DFT results

trigonal WSSe [P-3m1] by LDA+SOC -> theoretical minimum direct band gap 1.468 eV [observed: WSSe (alloy, P63/mmc): optical gap = 1.77 eV (1 layer, micro-photoluminescence peak)]
monoclinic ZrHf$_{2}$S$_{6}$ [C2/m] by HSE06@PBE -> theoretical minimum direct band gap 1.921 eV
trigonal Mg$_{2}$CaSb$_{2}$ [P-3m1] by DFT (r2SCAN) -> theoretical minimum direct band gap 1.914 eV
(010) monoclinic GaInS$_{3}$ surface [Cm], 3.8 Å slab by HSE06@PBE -> theoretical minimum direct band gap 3.412 eV [observed: bulk GaInS3 (P61): band gap = 2.73 eV (imaging spectroscopic ellipsometry)]